hybrid DFT (HSE06) predicts that an alpha-WO3(100) slab [P4/ncc, tetragonal] (5.2 Å thick) has an ionization potential of 9.49 eV.
PBE+D3(BJ) predicts that hexagonal GaN has a V/N of 11.9 Å³/atom. When GaN (P63mc) is measured, the volume is 11.52 Å³/atom (diffraction).
DFT (LDA) predicts that TeSe11 [C2, monoclinic] (remark: doubtful: it includes the strain energy of another functional's geometry) has an enthalpy of mixing ΔH_mix with respect to pure P3121 tellurium and P3121 selenium of 0.411 meV/atom.
HSE03 gives a GaAlNP(11-20) slab [P3m1, trigonal] (3.5 Å thick) an ionization potential of 6.08 eV.
HSE06+D3(BJ) gives the (110) surface of rock-salt SrTe [Fm-3m] (9.4 Å film) a calculated minimum direct band gap of 2.568 eV. As measured, bulk SrTe (Fm-3m) has a smallest direct gap of 3.6 eV (optical spectroscopy).
PBE+D3(BJ) predicts that a two-dimensional crystal of SnPtS4 [P2/m, monoclinic] (1 ML) has a cleavage energy Ecl of 0.42 J/m^2.
PBE+D3(BJ) predicts that V2WMoS8 [Pmm2, orthorhombic] has an a-axis lattice constant of 3.146 Å, a b-axis lattice constant of 11.79 Å and a c of 5.461 Å.
DFT-PBEsol gives a monoclinic ZrO2(010) slab (10.4 Å thick) a mean nearest-neighbour distance of 2.027 Å, a z_max − z_min of the slab's atomic positions of 9.402 Å and a minimum atomic pair distance r_min of 1.908 Å.